Simulation summary

Li2CrF6 [P42/mnm] / PBE0 (remark: doubtful) / calculated widest DOS gap near the Fermi level EF 3.920 eV
Zn2BeSTe2 [No. 186], chlorine-for-sulfur substitution, site fraction 1/8 / HSE06 / calculated widest DOS gap near the Fermi level EF 1.332 eV / calculated highest occupied to lowest unoccupied eigenvalue gap 0.000 eV
ZnWO4 [P2/c] / r²SCANh / calculated widest DOS gap near the Fermi level EF 4.214 eV / calculated highest occupied to lowest unoccupied eigenvalue gap 4.214 eV
Zn6S5Se [No. 8], neutral sulfur vacancy (site 1 of 5), supercell of 36 atoms / r²SCAN+D3(BJ)-ATM / calculated widest DOS gap near the Fermi level EF 1.933 eV / calculated highest occupied to lowest unoccupied eigenvalue gap 1.933 eV
ordered CdS0.4Se0.6 [No. 5] / DD-RSH-CAM / calculated widest DOS gap near the Fermi level EF 2.185 eV / calculated highest occupied to lowest unoccupied eigenvalue gap 2.185 eV
Zn2SSe [Pm], Br substituting for S (site 3 of 3), 1 in 6 / HSE06 / calculated widest DOS gap near the Fermi level EF 2.369 eV / calculated highest occupied to lowest unoccupied eigenvalue gap 0.000 eV
LiCoPO4 [C2/c], neutral Li-on-P antisite, 42-atom cell / HSE06 / calculated widest DOS gap near the Fermi level EF 1.901 eV / calculated highest occupied to lowest unoccupied eigenvalue gap 1.901 eV / total spin moment per cell 22 Bohr magnetons / maximum local spin moment 3.041 Bohr magnetons [lab value: undoped LiCoPO4 (Pnma): optical gap 4.6 eV (powder, main absorption edge in diffuse reflectance)]
zinc aluminate spinel, silver-for-aluminum substitution, site fraction 1/8 / DD-RSH-CAM (remark: doubtful) / calculated widest DOS gap near the Fermi level EF 4.126 eV
titanite-type CaGe2O5 [No. 15], tin-for-calcium substitution, site fraction 1/4 / LC-ωPBE / calculated widest DOS gap near the Fermi level EF 8.384 eV / calculated highest occupied to lowest unoccupied eigenvalue gap 8.384 eV
BaTl2Cr2O8 [R-3m], neutral O vacancy (2-fold site), 26-atom cell / DD-r²SCANH (remark: doubtful) / calculated widest DOS gap near the Fermi level EF 3.366 eV
barium nickel trioxide [No. 186] / TASK / calculated widest DOS gap near the Fermi level EF 1.531 eV / calculated highest occupied to lowest unoccupied eigenvalue gap 1.531 eV
MgZnGa4O8 [R3m] / B1WC / calculated widest DOS gap near the Fermi level EF 3.757 eV / calculated highest occupied to lowest unoccupied eigenvalue gap 3.757 eV [lab value: Zn0.5Mg0.5Ga2O4 (alloy, spinel, Fd-3m): band gap 4.75 eV (single crystal)]
zirconium(IV) molybdate [No. 164], copper-for-molybdenum substitution, 25% Cu-doped / LDA / calculated widest DOS gap near the Fermi level EF 1.515 eV / calculated highest occupied to lowest unoccupied eigenvalue gap 0.000 eV
bismuth indate [No. 62], titanium-for-indium substitution, site fraction 1/8 / r²SCAN+D3(BJ) (remark: doubtful) / calculated widest DOS gap near the Fermi level EF 2.400 eV
Al2GaInN4 [No. 112], neutral aluminum vacancy (site 1 of 2), supercell of 32 atoms / DSH (remark: doubtful) / calculated widest DOS gap near the Fermi level EF 1.116 eV
In3Sc2YN6 [No. 25], neutral yttrium on the indium site (site 1 of 3), supercell of 24 atoms / LDA / calculated widest DOS gap near the Fermi level EF 1.131 eV / calculated highest occupied to lowest unoccupied eigenvalue gap 1.131 eV
InSc6YN8 [No. 12] / PBEsol / calculated widest DOS gap near the Fermi level EF 0.326 eV / calculated highest occupied to lowest unoccupied eigenvalue gap 0.326 eV
NbLaBa2O6 [No. 12], silver-for-niobium substitution, site fraction 1/4 / HSE06 (remark: doubtful) / calculated widest DOS gap near the Fermi level EF 1.931 eV
AlIn4PAs4 [No. 119], tin-for-indium substitution (next to 2 As and 2 P), site fraction 1/12 / HSE06 / calculated widest DOS gap near the Fermi level EF 0.701 eV / calculated highest occupied to lowest unoccupied eigenvalue gap 0.000 eV
Al5GaSb6 [No. 146], mercury-for-gallium substitution, site fraction 1/4 / MS1 / calculated widest DOS gap near the Fermi level EF 1.048 eV / calculated highest occupied to lowest unoccupied eigenvalue gap 0.000 eV
AgZn8Se9 [No. 8], middle pair / optB88-vdW / calculated widest DOS gap near the Fermi level EF 1.024 eV / calculated highest occupied to lowest unoccupied eigenvalue gap 0.000 eV
chalcopyrite cadmium germanium diphosphide / r2SCAN / calculated widest DOS gap near the Fermi level EF 1.250 eV / calculated highest occupied to lowest unoccupied eigenvalue gap 1.250 eV [lab value: band gap 1.8 eV]
Sb2STe2, As substituting for Te (site 1 of 4) in a sheet, 1 in 8 / HSE06 / calculated widest DOS gap near the Fermi level EF 0.982 eV / calculated highest occupied to lowest unoccupied eigenvalue gap 0.000 eV
SrAl2Se4 [Cccm] / M06-SX / calculated widest DOS gap near the Fermi level EF 4.219 eV / calculated highest occupied to lowest unoccupied eigenvalue gap 4.219 eV
NiNa2O2 [No. 36], neutral oxygen vacancy (6-fold site), supercell of 30 atoms / HSEsol / calculated widest DOS gap near the Fermi level EF 2.478 eV / calculated highest occupied to lowest unoccupied eigenvalue gap 2.478 eV
Pb2MgSSe2 [No. 44] / PBEsol / calculated widest DOS gap near the Fermi level EF 0.410 eV / calculated highest occupied to lowest unoccupied eigenvalue gap 0.410 eV
K2NiF4-type ZrBa2O4, hafnium-for-barium substitution, site fraction 1/10 / N12-SX (remark: doubtful: the moment doesn't fit the electron count, so bands are partly filled on this k-mesh) / calculated widest DOS gap near the Fermi level EF 4.704 eV / calculated highest occupied to lowest unoccupied eigenvalue gap 0.000 eV / total spin moment per cell 1.498 Bohr magnetons / maximum local spin moment 0.104 Bohr magnetons
Mo2ZnMgN4 [No. 164], oxygen-for-nitrogen substitution (next to 3 Mg and 3 Mo), site fraction 1/16 / r2SCAN / calculated widest DOS gap near the Fermi level EF 0.721 eV / calculated highest occupied to lowest unoccupied eigenvalue gap 0.000 eV
ordered In0.25Ga0.75Sb [No. 25], arsenic-for-antimony substitution (next to 4 Ga), site fraction 1/16 / PBE0 / calculated widest DOS gap near the Fermi level EF 1.033 eV / calculated highest occupied to lowest unoccupied eigenvalue gap 1.033 eV [lab value: undoped In0.25Ga0.75Sb (alloy, F-43m): band gap 0.5 eV (polycrystal, 300 K, electrical and optical)]
Ti2VO5 [C2/c], neutral O interstitial, 32-atom cell / MS0 / calculated widest DOS gap near the Fermi level EF 0.436 eV / calculated highest occupied to lowest unoccupied eigenvalue gap 0.017 eV
Bi4Cu3La3 [No. 220] / TASK / calculated widest DOS gap near the Fermi level EF 0.655 eV / calculated highest occupied to lowest unoccupied eigenvalue gap 0.655 eV
FeK2O6I [No. 225], neutral iron vacancy, supercell of 40 atoms / r²SCANh (remark: not the ground state; doubtful) / calculated widest DOS gap near the Fermi level EF 1.107 eV